DFT results

Task: estimate the r²SCAN+rVV10 result for pyrochlore silver antimonate.
Answer: average volume per atom 13.5 A^3/atom
Measurements on AgSbO3 (Fd-3m) find a volume of 13.44 Å³/atom (298 K, diffraction).

Task: estimate the revTPSS result for ZrPt (Cmcm).
Answer: average volume per atom 18.8 A^3/atom
In the lab, ZrPt (Pm-3m) shows a volume of 18.13 Å³/atom (diffraction).